B1 Mg1 Os1 in P6₂22, ISPIN = 1 / r²SCAN / computed VBM–CBM gap: 0.00 eV
F6 Pb1 Ra2 in Imm2 / HSE06 / computed VBM–CBM gap: 6.37 eV
α-Fe2O3 in R-3c / r²SCAN / computed VBM–CBM gap: 1.52 eV [expt.: band gap 2.2 eV (hematite)]
Br1 K3 O1 in C2/m / HSE06 / computed VBM–CBM gap: 1.88 eV
Al1 Br3 H6 N2 in C2/m / HSE06+D3 / computed VBM–CBM gap: 4.79 eV
Al2 Ra3 Si2 in Immm / r²SCAN / computed VBM–CBM gap: 0.00 eV
Ga1 Mn1 N4 Ra1 in I4̄ / HSE06 / computed VBM–CBM gap: 1.38 eV
O8 Si1 Sn6 in F4̄3m / HSE06 / computed VBM–CBM gap: 2.08 eV
InRhF6 in R-3 / G0W0 with spin-orbit coupling / computed VBM–CBM gap: 5.07 eV
Tl2CaO2 in R-3m / HSE06 / computed VBM–CBM gap: 2.48 eV
H1 K3 Te1 in Pm3̄m / vdW-DF3-opt2 / computed VBM–CBM gap: 2.97 eV
SrB2S4 in R-3 / HSE06 / computed VBM–CBM gap: 3.94 eV
Na4 O5 W1 in P1̄ / r2SCAN+rVV10 / computed VBM–CBM gap: 3.93 eV
GeSi2O6 in C2 / HSE06 / computed VBM–CBM gap: 6.59 eV
LiMnSb in P4/nmm / HSE06 / computed VBM–CBM gap: 1.33 eV
Ca1 S2 Sn1 in I4₁/amd / HSE06 / computed VBM–CBM gap: 0.99 eV
K1 Sb1 in P2₁/c / r2SCAN+rVV10 / computed VBM–CBM gap: 0.94 eV [expt.: band gap 0.9 eV]
Ba4 Cl3 I3 O1 in P6₃mc / r2SCAN+rVV10 / computed VBM–CBM gap: 4.91 eV
Pt2 S3 Tl1 in P6₃mc / HSE06 with spin-orbit coupling / computed VBM–CBM gap: 1.49 eV
Cu1 Rh1 Zr4 in P4/mmm / r²SCAN / computed VBM–CBM gap: 0.00 eV
Cs2 O3 Pb2 in R3̄m / r2SCAN+rVV10 / computed VBM–CBM gap: 1.48 eV
Al2 Hg3 S4 in C2/m / r2SCAN+D4 / computed VBM–CBM gap: 1.62 eV
lead(IV) sulfide in I4/mcm / HSE06 / computed VBM–CBM gap: 0.45 eV
ZnIn2SeS2 in P3m1 / HSE06 / computed VBM–CBM gap: 0.80 eV
Sn2SeBr2 in P21/m / r2SCAN+rVV10 / computed VBM–CBM gap: 1.35 eV
Al1 Ga1 Pt1 in F4̄3m / PBEsol / computed VBM–CBM gap: 0.00 eV
Ag3 Al2 Y1 in P6/mmm / r²SCAN / computed VBM–CBM gap: 0.00 eV
rubidium hexaiodotellurate in Fm3̄m / DD-RSH-CAM with spin-orbit coupling / computed VBM–CBM gap: 2.03 eV [expt.: Rb2TeI6 (P4/mnc): optical gap 1.43 eV (optical)]
Na6MgCH4Cl8 in F-43m / HSE06 / computed VBM–CBM gap: 6.36 eV
Tl2AgGaF6 in Fm-3m / HSE06 / computed VBM–CBM gap: 4.57 eV
Ca1 P4 Sn2 Zn1 in I4̄ / G0W0 with spin-orbit coupling / computed VBM–CBM gap: 1.51 eV
Au1 Li2 S4 V1 in P4̄2m / HSE06 / computed VBM–CBM gap: 2.23 eV